Simulation summary

According to SevenNet-0 (machine-learned potential), In3TlP4 (#156) has an elastic modulus C44 of 20.43 GPa. As measured, unstrained CdSe (sphalerite, F-43m) has a band gap of 1.7 eV (300 K, direct). At the PBE0 level, zinc-blende CdSe (F-43m) (+1% uniaxial strain along [110]) shows a computed direct gap Eg,dir of 2.008 eV. According to LDA, CuGeAs (F-43m) has a formation energy from the elements of 0.1 eV/atom. According to LDA, Hf2Ba2P3F3 (#187) has a computed energy band gap of 0.0 eV. At the PET-OMat-S (machine-learned potential) level, PdPtSi2 (#6) (remark: without LO-TO splitting) shows a top zone-centre optical mode of 395 cm^-1. Experimentally, Sr2Ta2O7 (Cmcm) has a band gap of 4.6 eV (powder). At the HSE06@PBE level, Sr2Ta2O7 (strontium pyrotantalate) (#227) shows a computed energy band gap of 3.5 eV. According to PBE, fresnoite (TiBa2Si2O8) ((001) biaxial strain, ε∥ = +4.5%, ε⊥ = 0) (remark: doubtful) has an electron effective mass of 3.19 mₑ. In the lab, GeSe0.5Te0.5 (alloy, R3m) shows a bulk modulus of 43 GPa (synchrotron powder XRD in a diamond anvil cell). At the LDA level, ordered GeSe0.5Te0.5 (#123) shows a bulk modulus of 63 GPa. At the PET-OMat-S (machine-learned potential) level, Pb2MnSr (#129) shows a bulk modulus of 29 GPa. At the PBE level, Li2MgTa2O7 (I4/mmm) shows an electron effective mass of 0.45 mₑ. As measured, FeBaO3 (cubic perovskite, Pm-3m) has a = 3.97 Å (powder). As measured, FeBaO3 (perovskite type) has a density of 6.303 g/cm³ (X-ray cell volume). According to PBEsol, FeBaO3 (#221) (treated as non-magnetic) has a lattice constant a of 3.836 angstrom, a ρ of 7.095 g/cc and an average distance from each atom to its closest neighbor of 2.077 angstrom. At the MS2 level, ordered Sn0.5Ge0.5Se2 (#82) (biaxially strained by +0.75% in the (001) plane) shows a cell volume per atom of 30 Å³ per atom.